We ran rSCAN on Mo1 P1 (space group P6̄m2) (+2.4% equibiaxial strain in (0001)) and found that its density of states within about 0.2 eV of the Fermi energy is 0.453 states/eV per atom, its mean carrier speed at the Fermi energy is 5.504 10⁵ m/s, its E_strained − E_unstrained is 19.56 meV per atom and its avg. in-plane stress (+ = tension) is 8.683 GPa.
When Co3 Ni1 Si8 (space group R3̄m) (uniaxially strained by -0.5% along [112̄0]) is calculated with PET-OMAD-S (machine-learned potential), the E_strained − E_unstrained is 0.209 meV per atom and the σ (uniaxial, tension positive) is -1.087 GPa.
We ran DFT (r2SCAN) on Ce1 Te1 (space group Fm3̄m) and found that its density of states within about 0.2 eV of the Fermi energy is 3.775 states/eV per atom, its mean carrier speed at the Fermi energy is 0.969 10⁵ m/s, its spin polarization near the Fermi level is 82.40 % and its max. atomic spin moment ms is 0.942 μ_B. In the lab, Ce1 Te1 (Fm-3m) shows an ordered moment of 0.3 μB (for Ce).
We ran DFT-PBE on ZrSiC2 (space group P63mc) and found that its theoretical direct band gap is 0.937 eV.
When NbMoN2 (space group P-3m1) (at 15 GPa) is calculated with DFT (LDA), the lattice parameter along the a axis is 2.841 angstrom, the c lattice constant is 11.06 angstrom, the theoretical density is 9.319 g/cm³, the average nearest-neighbor distance is 2.134 angstrom, the minimum first-shell coordination distance d_min of Mo is 2.127 angstrom and the maximum distance from Mo to its first-shell neighbors is 2.138 angstrom.
We ran DFT-PBEsol on Pb1 Pt1 (space group P6₃/mmc) and found that its average volume per atom is 21.8 Å³ per atom. As measured, it has a volume of 21.49 Å³/atom (diffraction).
We ran PBEsol+D3(BJ) on InGaP2 (space group P3m1) and found that its lowest Γ-point phonon frequency excluding acoustic modes (imaginary reported as negative) is 57.38 cm⁻¹.
We ran SevenNet-0 (machine-learned potential) on Bi1 Ga1 O4 (space group P3₁21) and found that its compression modulus is 20 GPa.
We ran DFT-PBEsol on chalcopyrite ZnSiAs₂ (space group I4̄2d) (-1% equibiaxial strain in (001)) (remark: doubtful) and found that its average high-frequency dielectric constant is 13.00 and its mean long-wavelength refractive index is 3.606. In the lab, unstrained ZnSiAs2 (I-42d) shows an electronic permittivity of 10.308 (in the basal plane) and a refractive index of 3.1 (experimental value quoted from a compilation).
We ran PET-OMat-S (machine-learned potential) on Ta1 Ti1 (space group Cmmm) and found that its lowest Γ-point phonon frequency excluding acoustic modes (imaginary reported as negative) is -38.81 cm⁻¹.
We ran PBE+U on Ca2 Ni1 O6 V1 (space group Fm3̄m) and found that its average volume per atom is 11.2 Å³ per atom.
We ran DFT-PBEsol on zincblende AlP (under 6 GPa) and found that its average high-frequency dielectric constant is 8.280, its mean long-wavelength refractive index is 2.877 and its birefringence (ne − no) is 0.000. When AlP (F-43m) at ambient pressure is measured, the refractive index is 3.03 (near the band-gap wavelength). When AlP (zincblende, F-43m) at ambient pressure is measured, the electronic permittivity is 7.6 (300 K).